DFT results

## yttrium tribromide [P6_3/mcm]
r²SCAN+rVV10 results
V/N: 35.1 Å3/atom

## CaSO4 [Cmcm]
r²SCAN results
V/N: 13.8 Å3/atom
measured: volume 12.76 Å³/atom (diffraction)

## TlInPb2 [P4/mmm]
PBEsol with the coupling to phonons results
γ: 9.25 mJ/(mol K²)

## TlInF6 [R-3]
r²SCAN+rVV10 results
V/N: 14.4 Å3/atom

## Li2BiSbO6 [C2]
r²SCAN results
static k value: 9.1

## LiGaF3 [P-1]
TASK results
computed band gap: 7.21 eV

## Rb2ZrTe2Se [Cmc2_1]
r²SCAN+rVV10 results
net spin moment: 0.00 μ_B/atom

## BaMgSbAs [Imm2]
r²SCAN+rVV10 results
computed minimum direct band gap: 0.39 eV

## Zr5Ga4 [P63/mcm]
r²SCAN results
formation enthalpy: -0.61 eV atom⁻¹

## Tl2HfF6 [Fm-3m]
r²SCAN results
net spin moment: 0.00 μ_B/atom

## RbPCl6 [R-3m]
r²SCAN+rVV10 results
formation enthalpy: -1.16 eV atom⁻¹

## MgZnSn2O6 [R3]
a calculation of effective masses (r²SCAN on HSE06's structure, without spin-orbit coupling) results
average hole effective mass: 3.20 m₀
electron density-of-states effective mass: 0.27 m₀
electron effective mass in the lightest direction: 0.28 m₀
electron effective mass in the heaviest direction: 0.28 m₀
energy separation to the next conduction band at the CBM: 4.24 eV
hole DOS mass: 4.96 m₀

## Ag2Cd5In4Se12 [I222]
r²SCAN+rVV10 results
V/N: 28.3 Å3/atom

## NaSiO [P-3m1]
HSE06 results
computed band gap: 0.14 eV

## LiMgPb [P-62m]
r²SCAN results
V/N: 22.9 Å3/atom

## Sr2H2ICl [P4mm], gap: HSE06, wavelength: 1064, thickness: 500
r²SCAN with independent particles and HSE06's gap, at 1064 nm results
n at 1064 nm (for ħω < direct E_g): 1.91
refractive-index anisotropy Δn at 1064 nm (when below the direct energy gap): 0.000

## Y2Ir [Pbcm]
r²SCAN results
charge-current spin polarization P_j (majority spin positive): 0.0 %
smallest principal value of the plasma frequency tensor: 2.23 eV
maximum plasma frequency over all directions: 2.82 eV
ρλ product: 22.0 10⁻¹⁶ Ω m²
ρλ along the best axis: 18.1 10⁻¹⁶ Ω m²
product of bulk resistivity and mean free path along the least favourable axis: 27.4 10⁻¹⁶ Ω m²

## AgBiP2S6 [R3]
HSE06 results
formation enthalpy: -0.33 eV atom⁻¹

## InPb [R-3m]
anisotropic Eliashberg theory in PBEsol results
critical temperature within the anisotropic Migdal–Eliashberg formalism: 4.3 K
measured: InPb (phase not stated): superconducting temperature 6.65 K

## NaInBr3 [R-3]
HSE06 results
computed band gap: 2.79 eV

## Na2AuAs [Cmcm]
r²SCAN, fully quasi-harmonic results
mean linear thermal expansion coefficient at 300 K within the full quasi-harmonic approximation (r2SCAN): 36.5 ppm/°C

## NaSrSb [Pnma]
r²SCAN results
optical dielectric constant: 7.88

## SnGe2S3 [P3m1]
r²SCAN results
remark: without LO-TO splitting
maximum zone-center phonon frequency (no LO-TO splitting): 363 cm^-1

## RbSn2Cl5 [I4/mcm]
r²SCAN+rVV10 results
net spin moment: 0.00 μ_B/atom